Calculated properties

With PBE, we obtain for Cu2TlTe2 (space group I4/mmm) (under biaxial strain of -0.5% in the (001) plane) a density of states within about 0.2 eV of the Fermi level of 0.343 states/eV per atom, an energy relative to the unstrained cell of 0.218 meV/atom and a mean in-plane stress, positive in tension of -0.269 GPa.
Calculations on MgAl (space group R-3m) with SCAN yield a density of states within about 0.2 eV of the Fermi level of 0.397 states/eV per atom and a mean Fermi velocity of 11.89 10⁵ m/s.
Calculations on 1T-TiTe2 (space group P-3m1) (-2.4% biaxial strain in the (0001) plane, other dimensions held) with r2SCAN+D3(BJ) yield a density of states within about 0.2 eV of the Fermi level of 0.422 states/eV per atom, a mean Fermi velocity of 4.564 10⁵ m/s, an energy relative to the unstrained cell of 11.21 meV/atom and a mean in-plane stress, positive in tension of -2.788 GPa.
Calculations on PdNiGe (space group P3m1) (under biaxial strain of +1.6% in the (0001) plane) with AM05 yield a density of states within about 0.2 eV of the Fermi level of 0.579 states/eV per atom.
Calculations on FeSe (space group P4/nmm) with rev-vdW-DF2 (remark: doubtful) yield a density of states within about 0.2 eV of the Fermi level of 0.752 states/eV per atom and a mean Fermi velocity of 2.487 10⁵ m/s.
With WC, we obtain for GeSb2Te4 (space group R-3m) (under biaxial strain of +0.5% in the (0001) plane) (remark: doubtful) a density of states within about 0.2 eV of the Fermi level of 0.348 states/eV per atom.
Experimentally, Fe3Pt (Pm-3m) has an ordered moment of 2.7 μB (for Fe). Calculations on L12 Fe3Pt (space group Pm-3m) with RPBE yield a density of states within about 0.2 eV of the Fermi level of 1.095 states/eV per atom, a spin polarisation near the Fermi level of -73.87 % and a largest spin moment on one atom of 2.789 μB.
Calculations on Ru2CoNi (space group P2/m) (in the Fe2CoNi lattice) with r2SCAN yield a density of states within about 0.2 eV of the Fermi level of 0.939 states/eV per atom, a mean Fermi velocity of 4.518 10⁵ m/s, a spin polarisation near the Fermi level of -6.78 % and a largest spin moment on one atom of 1.379 μB.
Calculations on HfSi2CGe2 (space group P3m1) with PBE yield a density of states within about 0.2 eV of the Fermi level of 0.398 states/eV per atom.
With PBE, we obtain for an atomically thin sheet of Fe2SbPSe6 a density of states within about 0.2 eV of the Fermi level of 0.834 states/eV per atom, a spin polarisation near the Fermi level of -78.28 % and a largest spin moment on one atom of 0.823 μB.
When Fe (Im-3m) is measured, the shear modulus is 81.6 GPa (293 K, soft), the Young's modulus is 211 GPa (bcc) and the C11 is 237 GPa (α, bcc, single crystal, 298 K). Calculations on bcc Fe with PBEsol yield a density of states within about 0.2 eV of the Fermi level of 0.914 states/eV per atom, a mean Fermi velocity of 4.168 10⁵ m/s, a spin polarisation near the Fermi level of 47.23 %, a shear modulus (Hill average) of 100.3 GPa, a Young's modulus (Hill average) of 261.9 GPa and an elastic constant C11 of 326.0 GPa.
Calculations on Cd2AsCl (space group R-3m) with AM05 yield a density of states within about 0.2 eV of the Fermi level of 0.190 states/eV per atom and a mean Fermi velocity of 5.984 10⁵ m/s.
Calculations on RuFe (space group Pm-3m) with vdW-DF2 yield a density of states within about 0.2 eV of the Fermi level of 1.511 states/eV per atom, a mean Fermi velocity of 3.501 10⁵ m/s, a spin polarisation near the Fermi level of 0.69 % and a largest spin moment on one atom of 2.640 μB.
With GFN1-xTB (tight binding), we obtain for NbWS4 (space group P-6m2) (under biaxial strain of +1% in the (0001) plane, other dimensions fixed) a density of states within about 0.2 eV of the Fermi level of 0.761 states/eV per atom, an energy relative to the unstrained cell of 2.200 meV/atom and a mean in-plane stress, positive in tension of 1.866 GPa.
With r2SCAN, we obtain for LiRuCd2 (space group Fm-3m) (on the lattice of LiRuGa2) a density of states within about 0.2 eV of the Fermi level of 0.405 states/eV per atom and a mean Fermi velocity of 5.948 10⁵ m/s.
Experiment gives LaFeO3 (Pnma) an ordered moment of 4.6 μB (for Fe). With revPBE, we obtain for cubic LaFeO3 a density of states within about 0.2 eV of the Fermi level of 0.443 states/eV per atom, a spin polarisation near the Fermi level of -51.96 % and a largest spin moment on one atom of 2.680 μB.